Crystal & Symmetry & System & Method & Result & experimental value \\
\hline
sodium tetrahydrogallate & #63 & - & r2SCAN & net spin moment 0.00 Bohr magnetons per atom & - \\
alpha-Ti₂Be₁₇ & - & - & r2SCAN & density ρ 2.48 g cm⁻³; decomposition energy ΔEd (compound minus competing phases) -36 meV/atom; cohesive energy (E_coh) 4.10 eV atom⁻¹; total DOS at the Fermi energy 0.19 per eV per atom & density 2.46 g/cm³ (rhombohedral, X-ray density) \\
CeThO₄ & #166 & - & r2SCAN & density ρ 8.60 g cm⁻³; decomposition energy ΔEd (compound minus competing phases) 9 meV/atom; cohesive energy (E_coh) 7.49 eV atom⁻¹ & - \\
LiBa(CO₃)F & #174 & - & r2SCAN, for one domain at 0 K & absolute value of the piezoelectric charge constant d33 along the c axis 0.0 pC/N & - \\
SrPr₄Pt₅ & #63 & - & r2SCAN+rVV10 & current spin polarization P (majority minus minority) 0.0 %; square root of the Fermi-surface average of v_F² 5.26 10⁵ m/s; min. plasma freq. over all directions 1.89 eV; ρλ product 16.6 10⁻¹⁶ Ω m²; ρ0λ along the optimal transport axis 11.1 10⁻¹⁶ Ω m²; (ρλ)_max (worst axis) 66.6 10⁻¹⁶ Ω m² & - \\
Li2HgSnTe4 & I-4 & - & a fit to the RPA's screening (on r2SCAN's bands) & screening parameter 1.08 Å⁻¹ & - \\
Sr₇Tl₆Br₂ & #65 & - & r2SCAN+rVV10 & current spin polarization P (majority minus minority) 0.0 %; square root of the Fermi-surface average of v_F² 8.27 10⁵ m/s; min. plasma freq. over all directions 0.29 eV; ρλ product 25.4 10⁻¹⁶ Ω m²; ρ0λ along the optimal transport axis 16.9 10⁻¹⁶ Ω m²; intraband plasma frequency maximised over crystal directions 5.00 eV & - \\
CuBe & #63 & - & r2SCAN & volume per atom 9.7 Å^3/atom & CuBe (Pm-3m): volume 9.82 Å³/atom (diffraction) \\
LuAsO4 & I41/a & - & r2SCAN & volume per atom 11.2 Å^3/atom & LuAsO4 (I41/amd): volume 12.53 Å³/atom (diffraction) \\
SrYCuAs₂ & #160 & - & r2SCAN & net spin moment 0.00 Bohr magnetons per atom & - \\
K₂SrBe₂H₈ & #166 & - & r2SCAN & optical permittivity ε_opt 3.08 & - \\
Hf4Ti2C & R-3m & - & r2SCAN & density ρ 10.62 g cm⁻³; cohesive energy (E_coh) 6.37 eV atom⁻¹; total DOS at the Fermi energy 0.54 per eV per atom & - \\
indium(III) arsenate & #82 & - & r2SCAN & DOS effective mass of electrons mde 0.51 mₑ; electron effective mass in the lightest direction 0.50 mₑ; heaviest principal electron mass 0.53 mₑ; energy separation to the next conduction band at the CBM 5.00 eV; DOS effective mass md* for holes 22.18 mₑ; mh* along the lightest direction 7.74 mₑ & - \\
BaTi₃Bi₄ & #69 & - & r2SCAN & net spin moment 0.00 Bohr magnetons per atom & - \\
Ba₂HgAs₂ & #25 & - & HSE06 & computed lowest direct bandgap 0.54 eV & - \\
CaMgAl4 & F-43m & - & r2SCAN, for the best-conducting or the mean polarisation & first plasmon energy Ep (best-conducting or mean polarisation) 13.70 eV & - \\
Cr3Si-type Mo₃Be & - & - & r2SCAN+rVV10 & volume per atom 13.9 Å^3/atom & - \\
RuGaAl & P4/mmm & - & r2SCAN+rVV10 & current spin polarization P (majority minus minority) 0.0 % & - \\
TaPd₂ & #71 & - & r2SCAN, from the optical spectrum & intraband plasma frequency 5.55 eV & - \\
molybdenum difluoride dioxide & #9 & - & DD-r2SCANH with spin-orbit coupling & lowest direct band-to-band transition energy minus band gap in DD-r2SCANH 0.00 eV & - \\
Ca₆P₃N & #146 & - & r2SCAN & E_form -1.20 eV atom⁻¹ & - \\
Ag₃TeI & #146 & - & HSE06 & computed band gap 1.60 eV & - \\
LiPdH₂ & #123 & - & PBEsol & density ρ 6.26 g cm⁻³; total DOS at the Fermi energy 0.19 per eV per atom & - \\
phosphonium bromide & #129 & - & r2SCAN+rVV10 & net spin moment 0.00 Bohr magnetons per atom & - \\
LiTlO & #59 & - & rev-vdW-DF2 & net spin moment 0.00 Bohr magnetons per atom & - \\
rubidium chlorate & #160 & - & DD-r2SCANH with spin-orbit coupling & computed band gap 9.49 eV & - \\
Ca₃In₂P₄ & #58 & - & r2SCAN+rVV10, averaged at 300 K & ⟨mh*⟩ 0.37 mₑ & - \\
beta-tin-type indium(III) antimonide & - & - & r2SCAN+rVV10, from the optical spectrum & intraband plasma frequency 8.12 eV & - \\
GeClF & #4 & - & HSE06 & computed lowest direct bandgap 4.88 eV & - \\
Cs₂MnVBr₆ & #225 & transition: Curie & r2SCAN+U+rVV10 fit to orders & mean-field Curie temperature from energy mapping 65 K; Curie-Weiss temperature from energy mapping 58 K; magnon band width W_mag (fit to spin configurations) 19 meV; Dsw (energy-mapping method) 37 meV Å² & - \\
Y₂ScIr₅Si₂ & #127 & - & r2SCAN & net spin moment 0.00 Bohr magnetons per atom & - \\
zinc gallium selenide & #11 & - & r2SCAN+rVV10 & net spin moment 0.00 Bohr magnetons per atom & - \\